Task: estimate the DFT (PBE) result for Hf6AlSiC4 (space group P-6m2).
Answer: volume per atom 15.0 Å^3/atom

Task: estimate the PET-MAD-S 1.6 (machine-learned potential) result for B3PAs2 (space group Imm2) (+2.4% biaxial strain in the (100) plane).
Answer: ΔE vs. the undeformed cell 16.11 meV atom⁻¹ and mean in-plane normal stress in the tension-positive convention 7.950 GPa

Task: estimate the MACE-MPA-0 (machine-learned potential) result for Ni1 Rh2 (space group #71).
Answer: volume per atom 13.3 Å^3/atom

Task: estimate the DFT-LDA result for Na5 Rb1 S6 (space group #38) (+3% biaxial strain parallel to (010), zero out-of-plane strain).
Answer: hole effective mass (harmonic mean over directions) 1.212 mₑ, ΔE vs. the undeformed cell 6.657 meV atom⁻¹ and mean in-plane normal stress in the tension-positive convention 1.712 GPa

Task: estimate the DFT-LDA result for ScInN2 (space group P4/mmm) (+1% uniaxial strain along [110], other dimensions held) (remark: doubtful).
Answer: effective mass of electrons 0.22 mₑ

Q: What does DFT (PBE) give for C1 Si1 Ta1 Zr1 (space group #160) (at 6 GPa)?
A: The volume per atom is 14.6 Å^3/atom.

Q: What does r2SCAN meta-GGA give for Hf2 O8 Ti1 Zr1 (space group #8)?
A: The min. Ti–1NN distance is 1.934 Å and the maximum first-shell Ti–neighbour separation r_max is 2.021 Å.

Task: estimate the DFT-LDA result for HfW3C2 (space group P63/mmc) (+1% biaxial strain in the (0001) plane).
Answer: electronic DOS in a window of about ±0.4 eV centered on the Fermi energy 0.754 states/eV per atom

Q: What does DFT (PBE) give for TiAl3-type VPt3 ([110] axis strained uniaxially by -3%)?
A: The electronic DOS in a window of about ±0.2 eV centered on the Fermi energy is 0.868 states/eV per atom, the average Fermi velocity is 3.413 10⁵ m/s, the DOS spin polarization near EF is 26.32 % and the largest single-site spin moment (m_max) is 0.626 μB.
Experimentally, unstrained VPt3 (phase not stated) has an ordered moment of 1 μB (for V, 1.7 K, atomically ordered).

Task: estimate the DFT-LDA result for Al2NP (space group P3m1).
Answer: G_VRH 51.26 GPa, E_Hill 134.4 GPa, elastic constant C11 174.7 GPa, elastic constant C12 96.00 GPa, elastic constant C13 72.11 GPa and elastic constant C33 241.6 GPa

Task: estimate the r2SCAN+rVV10 result for Cl8 Hf1 Ti1 (space group #3) ([001] axis strained uniaxially by +1.5%).
Answer: calculated minimum direct energy gap 2.676 eV

Task: estimate the PBE+U result for Ba1 Cd1 Fe4 O8 (space group #44).
Answer: unit-cell edge length a 8.281 Å, b lattice parameter 9.387 Å and cell parameter along the c axis 5.237 Å

Task: estimate the DFT (PBE) result for 15R-ZnS.
Answer: ΔHf -0.80 eV per atom
Measurements on ZnS (phase not stated) find a formation enthalpy of -205.18 kJ/mol (298.15 K).

Q: What does DFT (PBEsol) give for Li1 Pb1 (space group #59)?
A: The volume per atom is 23.1 Å^3/atom.
Experimentally, Li1 Pb1 (R-3m) has a volume of 22.21 Å³/atom (diffraction).

Task: estimate the DFT (PBE) result for zinc-blende SnC (at 4 GPa).
Answer: calculated band gap Eg 0.83 eV

Task: estimate the DFT-LDA result for As1 In2 P1 (space group #115) ((001) biaxial strain, ε = +2.25%).
Answer: volume per atom 26.7 Å^3/atom

Task: estimate the DFT (PBE) result for a sheet of HfZrSe4 (+2.4% uniaxial strain in its plane, at right angles to a shortest lattice vector, other dimensions held).
Answer: hole effective mass (harmonic mean over directions) 0.171 mₑ

Q: What does DFT (PBEsol) give for Li2 Nb1 O6 Ta1 (space group #146) (+2.4% biaxial strain parallel to (0001), zero out-of-plane strain)?
A: The effective mass of electrons is 1.17 mₑ.

Q: What does PET-OMat-S (machine-learned potential) give for L12 Cu3Au (space group Pm-3m)?
A: The volume per atom is 13.4 Å^3/atom.
Measurements on it find a volume of 13.08 Å³/atom (diffraction).

Task: estimate the GLLB-SC result for O4 Si1 Ti1 (space group #65) ((001) biaxial strain, ε = +0.75%).
Answer: calculated band gap Eg 3.00 eV

Task: estimate the PET-OMAD-S (machine-learned potential) result for Ca1 Cd4 P4 Sr1 (space group #12).
Answer: lowest zone-center optical phonon frequency (negative if imaginary) 55.49 cm^-1

Task: estimate the HSE06@PBE result for Ge1 O8 Si1 Sn2 (space group #5) ((100) biaxial strain, ε = -0.75%).
Answer: calculated minimum direct energy gap 4.453 eV

Task: estimate the DFT (PBEsol) result for In2 O3 (space group #15).
Answer: lowest zone-center optical phonon frequency (negative if imaginary) 80.03 cm^-1

Q: What does DFT (PBEsol) give for As2 Ga4 P1 Sb1 (space group #1) (ordered, space group P1, 60% unlike pairs)?
A: The calculated density is 5.163 g/cm3, the nearest-neighbor distance averaged over all atoms is 2.427 Å, the unit-cell edge length a is 6.995 Å, the b lattice parameter is 8.090 Å and the cell parameter along the c axis is 8.091 Å.